Simulation summary

Sr2SnPbSi [Pm] (+1.2% biaxial strain in the (010) plane) was studied in DFT-PBEsol, where its cell volume per atom equals 30.6 A^3/atom.
Within r²SCAN+SOC, Zr3Sn [Cmcm] is found to have a cell volume per atom of 22.3 A^3/atom. In the lab, Zr3Sn (Pm-3n) shows a volume of 22.31 Å³/atom (diffraction).
Zn$_4$Cd$_2$Te$_5$Se [Cm] was studied in HISS, where its cell volume per atom equals 29.5 A^3/atom.
Within r²SCAN+rVV10, Cu$_2$GaZn$_3$ [P-4m2] is found to have a cell volume per atom of 15.2 A^3/atom.
Within N12, Li$_2$MgSiSe$_3$S [P1] is found to have a cell volume per atom of 22.3 A^3/atom.
Zr$_4$GaSiC$_2$ [P-6m2] was studied in HSE03, where its cell volume per atom equals 16.5 A^3/atom.
Sc$_6$Zn$_2$HgAl$_3$ [Cmmm] was studied in DFT-HSE06, where its cell volume per atom equals 19.5 A^3/atom.
SnSi9 [Imm2] was studied in DFT-PBEsol, where its cell volume per atom equals 21.2 A^3/atom.
Within PET-OMAD-S (machine-learned potential), InAlGaP$_3$ [Cc] is found to have a cell volume per atom of 21.8 A^3/atom.
Ti$_3$MoRu$_2$ [P4/mmm] was studied in PET-OMat-S (machine-learned potential), where its cell volume per atom equals 15.0 A^3/atom.
AgTl$_2$GaF$_6$ [P-3m1] was studied in DFT-r2SCAN, where its cell volume per atom equals 18.3 A^3/atom.
Within SevenNet-l3i5 (machine-learned potential), W2IrNi [Pmm2] is found to have a cell volume per atom of 14.4 A^3/atom.